DFT results

We ran SCAN on BiCu<sub>3</sub>S<sub>3</sub> (bismuth copper sulfide) in P2<sub>1</sub>2<sub>1</sub>2<sub>1</sub>, #19 and found that its formation enthalpy is -0.2 eV per atom. In experiments on it, the formation enthalpy is -209.9 kJ/mol (powder, 298 K, EMF with solid electrolyte).
When C15 YRh<sub>2</sub> is calculated with rVV10, the formation enthalpy is -0.7 eV per atom. Experimentally, it has a formation enthalpy of -196.2 kJ/mol (powder, direct synthesis calorimetry at 1473 K).
When NaCl-type calcium selenide is calculated with vdW-DF2, the formation enthalpy is -2.2 eV per atom. Experimentally, CaSe (Fm-3m) has a formation enthalpy of -88 kcal/mol (298 K).
When Cr<sub>2</sub>(SO<sub>4</sub>)<sub>3</sub> (chromium(III) sulfate) in R-3, #148 is calculated with revPBE+D3 (remark: D3 may have made this false), the formation enthalpy is -1.4 eV per atom. In experiments on Cr2(SO4)3 (R-3), the formation enthalpy is -2949.7 kJ/mol, or -1.7983 eV/atom (298 K).
We ran PBEsol on perovskite KNiF3 in Pm-3m and found that its formation enthalpy is -2.2 eV per atom.
When rock salt lead selenide is calculated with PBE, the formation enthalpy is -0.6 eV per atom. Measurements on PbSe (Fm-3m) find a formation enthalpy of -102.93 kJ/mol.
We ran optB86b-vdW on L21 Ru<sub>2</sub>TiSn and found that its formation enthalpy is -0.6 eV per atom.
We ran r²SCAN+rVV10 on orthorhombic bismuth niobate and found that its formation enthalpy is -2.4 eV per atom.
We ran r²SCAN+D3 on L12 PdAu3 in Pm-3m and found that its formation enthalpy is -0.1 eV per atom. In the lab, PdAu3 (alloy, Fm-3m) shows a formation enthalpy of -0.082 eV/atom (298 K, direct reaction calorimetry).
When LaCuOS (lanthanum copper oxysulfide) in P4/nmm, #129 is calculated with PBE+D3, the formation enthalpy is -2.1 eV per atom.
When manganese germanium diphosphide chalcopyrite is calculated with vdW-DF3-opt2, the formation enthalpy is -0.1 eV per atom.
We ran B3LYP on alpha-SnSe in Pnma and found that its formation enthalpy is -0.4 eV per atom. As measured, it has a formation enthalpy of -83.27 kJ/mol (298 K, Knudsen effusion mass spectrometry).
We ran HSE06 on h-yttrium indium oxide and found that its formation enthalpy is -2.7 eV per atom.
When CuSe<sub>3</sub>Br in Pmna, #53 is calculated with rVV10, the formation enthalpy is -0.1 eV per atom.
When YNi<sub>2</sub>B<sub>2</sub>C (yttrium nickel borocarbide) in I4/mmm, #139 is calculated with PBE0, the formation enthalpy is -0.5 eV per atom.
When buetschliite (K<sub>2</sub>Ca(CO<sub>3</sub>)<sub>2</sub>) is calculated with MS2, the formation enthalpy is -2.0 eV per atom.
When CaI<sub>2</sub> (calcium iodide) in P-3m1, #164 is calculated with LAK, the formation enthalpy is -1.8 eV per atom. Measurements on it find a formation enthalpy of -127.8 kcal/mol (CdI2 type, 298 K).
When CsCl-type TlBr in Pm-3m is calculated with SCAN, the formation enthalpy is -0.9 eV per atom. Experiment gives it a formation enthalpy of -0.891 eV/atom (298 K).
We ran r²SCAN+rVV10, corrected for spin-orbit coupling on PbFCl-type bismuth oxybromide and found that its formation enthalpy is -1.1 eV per atom. Experiment gives it a formation enthalpy of -297 kJ/mol.
We ran AM05 on NdAlGe in I41md and found that its formation enthalpy is -0.7 eV per atom.
When B31 rhodium germanide is calculated with RPBE, the formation enthalpy is -0.5 eV per atom. In experiments on it, the formation enthalpy is -0.5897 eV/atom (direct synthesis calorimetry).
When rock-salt CsF in Fm-3m is calculated with HSE06, the formation enthalpy is -2.7 eV per atom. In experiments on it, the formation enthalpy is -553.4 kJ/mol (298.15 K, evaluated thermochemical data).
We ran BEEF-vdW on Cs2TeI6 in Fm-3m and found that its formation enthalpy is -0.9 eV per atom.
When Pb7Bi4Se13 in C2/m is calculated with vdW-DF2, the formation enthalpy is -0.5 eV per atom.